Simulation summary

crystal & symmetry & case & observed & theory & remark & result \\
\hline
NiTi$_2$O$_5$ & No. 63 & - & - & r2SCAN & - & mass density 4.34 g cm⁻³; formation energy with respect to competing phases 34 meV per atom; cohesive energy (E$_{coh}$) 6.29 eV/atom \\
Cu2MgSiS4 & I-42m & - & Cu2MgSiS4 (Pmn21): band gap = 3.2 eV (powder, UV/Vis/NIR diffuse reflectance) & HSE06 & - & calculated electronic band gap 3.0 eV \\
CaFe2O4-type calcium gallate & - & - & - & the Bethe-Salpeter equation (on r2SCAN's bands, from G0W0's gap) & - & calculated energy of the lowest optically active exciton (with E$_g$ from G0W0) 5.60 eV \\
Sc2In4O9 & P-3c1 & - & - & r2SCAN & - & BTE-calculated LTC along the a axis at 300 K using r2SCAN 10.42 W/mK; lattice thermal conductivity along the b axis at 300 K (BTE, r2SCAN) 10.42 W/mK; lattice thermal conductivity κ$_L$ in the c direction at 300 K from the phonon BTE with the r2SCAN functional 10.38 W/mK; mean free path above which phonons carry half of the heat at 300 K (Boltzmann transport, r²SCAN) 116.5 nm; direction-averaged phonon thermal conductivity of the isotopically pure crystal at 300 K from the Boltzmann transport equation with r2SCAN 10.46 W/mK; four-phonon contribution to the total scattering rate of heat-carrying phonons at 300 K (BTE, r2SCAN) 4.4 % \\
TaCr$_2$ & No. 194 & - & - & r2SCAN & - & G 90 GPa; Young's modulus E 241 GPa \\
Li2ThN2 & P-3 & no spin & - & r2SCAN & - & bulk modulus K 118 GPa \\
Y2NiZn & Amm2 & - & - & r2SCAN & - & total magnetic moment per atom 0.0 μB/atom \\
NiAs-type AlP & P63/mmc & - & - & HSE06 & - & Λ at κ$_{cum}$/κ$_L$ = 0.5 (HSE06 phonon BTE, 300 K) 8.5 nm; four-phonon scattering rate normalized to the total rate for heat-carrying phonons at 300 K (BTE at the HSE06 level) 7.0 %; HSE06 isotope effect P = κ$_{pure}$/κ$_{nat}$ − 1 on the lattice thermal conductivity at 300 K 0 % \\
BeSnP2 & I-42d & - & - & Boltzmann equation in r2SCAN & - & r2SCAN BTE coherent share of κ$_{lat}$ at 300 K 0.39 %; max/min LTC anisotropy at 300 K (DFT-r2SCAN + BTE) 1.12; κ$_{lat}$ along the lowest-conductivity axis (T = 300 K, BTE, r²SCAN) 33.05 W/mK; mean relative phonon linewidth at 300 K (BTE, r2SCAN) 0.28 %; lattice thermal conductivity (κ$_{xx}$ + κ$_{yy}$ + κ$_{zz}$)/3 at 300 K in r2SCAN 35.7 W/mK \\
HfBe$_2$ & No. 191 & (11$\bar{2}$2) facet & - & r2SCAN & - & E$_{surf}$ 2.3 J m-2 \\
ZnAl2S4 & Fd-3m & (100) surface & - & r2SCAN & may be polar & E$_{surf}$ 0.9 J m-2 \\
Ta$_3$Mo & No. 71 & (112) facet & - & r2SCAN & - & E$_{surf}$ 2.7 J m-2 \\